Formula; Space group; Functional; Result; experiment
NiUF6; R-3, No. 148; r²SCAN+rVV10; "volumetric mass density 6.09 g/cc; atomisation energy per atom 5.33 eV per atom"; -
BiSCl; Pnma; GGA-PBE; mean atomic volume 30 Å³/atom; volume = 25.79 Å³/atom (diffraction)